Calculated properties

[DFT-PBEsol] white tin (Sn), biaxially strained by +4.5% in the (001) plane: ε_⊥ (normal to the (001) plane) = -2.669 %
[DFT-PBEsol] NaCaAs in P4/nmm (remark: doubtful): mean high-frequency relative permittivity = 6.944, mean long-wavelength refractive index = 2.635
[DFT-r2SCAN] HT-LiCoO₂, 5 GPa: m_e* = 1.64 m_0
[DFT (LDA)] B2 AuZn in Pm-3m (remark: doubtful): mean carrier speed at the Fermi energy = 15.37 10⁵ m/s
[DFT-PBE] Ba₃SrCl₈ in Pm-3m: harmonic mean of the directional hole effective masses = 1.206 m_0, mixing enthalpy with respect to Fm-3m SrCl₂ and Fm-3m BaCl₂ = 5.222 meV/atom
[HSEsol] MgZnSe₂ in R-3m: theoretical lowest direct band-gap energy E_dir = 1.539 eV
[mBJ] KMgH₃ in Pm-3m, -2.25% axial strain along [111] at fixed cross-section: harmonic mean of the directional hole effective masses = 1.112 m_0
[SevenNet-l3i5 (machine-learned potential)] NaAg₂Sb in Fm-3m: V/N = 21 Å³/atom
[DFT-PBEsol] Mo₂N in P4₂/mnm, cell parameters taken from Ti₂N: electronic DOS in a window of about ±0.2 eV centered on the Fermi energy = 0.710 states/eV per atom, free-carrier plasma energy averaged over all directions = 4.372 eV, ab-plane unscreened plasma frequency = 3.874 eV, unscreened plasma frequency along c = 5.227 eV, (ρλ)_avg over directions = 9.447 10⁻¹⁶ Ω m², basal-plane ρλ = 12.70 10⁻¹⁶ Ω m²
[DFT-PBEsol] 2H-SiC: V/N = 10 Å³/atom; vs expt.: volume 10.34 Å³/atom (diffraction)
[HSE06@PBE] InGa₂AlP₄ in P-4m2: theoretical energy gap = 2.1 eV
[revPBE] AgInSe₂ in R-3m: electronic DOS in a window of about ±0.2 eV centered on the Fermi energy = 0.313 states/eV per atom, mean carrier speed at the Fermi energy = 4.431 10⁵ m/s